Calculated properties

Compound & Symmetry & Case & Theory & Formation energy [eV/atom] & experiment \\
\hline
Ni2Mo3O8 & P63mc & - & HSE06 & -1.80 & - \\
Ba$_{24}$MnSi$_{7}$O$_{40}$ & I-4m2 & - & r2SCAN0 & -3.11 & - \\
AuTl$_{2}$Sn$_{3}$ & P-3m1 & - & r2SCAN & 0.06 & - \\
Zn$_{15}$SnSi$_{16}$As$_{16}$P$_{16}$ & C2 & - & HSEsol & -0.28 & - \\
ZnCr2O4 & Fd-3m & - & r2SCAN+rVV10 & -2.32 & formation enthalpy = -1550 kJ/mol (298 K, thermochemical tables) \\
K$_{4}$Nb$_{2}$O$_{7}$ & C2/m & - & r2SCAN & -2.49 & - \\
SbTe$_{16}$Se$_{7}$O$_{56}$ & Cm & - & HSE06+D3 & -0.82 & - \\
Pt$_{3}$Zr(SO$_{4}$)$_{4}$ & P1 & - & r2SCAN & -1.22 & - \\
Cr$_{7}$(PO$_{4}$)$_{6}$ & P-1 & - & r2SCAN+U & -2.41 & - \\
Hf$_{16}$Ti$_{16}$C$_{31}$S & P4/mmm & nonmagnetic calculation & r2SCAN & -0.97 & - \\
In$_{2}$O(PO$_{4}$) & P-1 & - & HSEsol & -2.02 & - \\
chalcopyrite BeSnAs$_{2}$ & - & - & r2SCAN & -0.25 & - \\